DFT-r2SCAN gives PdHf$_2$O$_6$ [P2$_1$/c, no. 14] a calculated smallest direct band-gap energy E$_g$,dir of 0.90 eV.
r2SCAN+U gives Fe$_9$F$_{31}$ [P1, no. 1] a calculated smallest direct band-gap energy E$_g$,dir of 3.75 eV.
DFT-HSE06 predicts that MgBe$_8$C$_3$N$_2$ [I$\bar{4}$m2, no. 119] has a calculated smallest direct band-gap energy E$_g$,dir of 2.60 eV.
Experiment gives ZnSc2S4 (spinel, Fd-3m) an optical gap of 2.1 eV (optical absorption). DFT-HSE06 predicts that ZnSc$_2$S$_4$ [P4/mmm, no. 123] has a calculated smallest direct band-gap energy E$_g$,dir of 0.45 eV.
Measurements on NaScTe2 (R-3m) find a band gap of 1.2 eV (powder, optical absorption). DFT-HSE06 gives NaScTe$_2$ [P$\bar{3}$m1, no. 164] a calculated smallest direct band-gap energy E$_g$,dir of 2.12 eV and a calculated band-gap energy (incl. SOC) of 1.14 eV.
DFT-r2SCAN predicts that AlSbSiO6 [P42nm] has a calculated smallest direct band-gap energy E$_g$,dir of 3.49 eV.
DFT-HSE06 predicts that Cu2(OH)3Cl [P21/m] has a calculated smallest direct band-gap energy E$_g$,dir of 3.78 eV.
DFT-HSE06 gives TlAgMoS4 [I-4] a calculated smallest direct band-gap energy E$_g$,dir of 2.06 eV.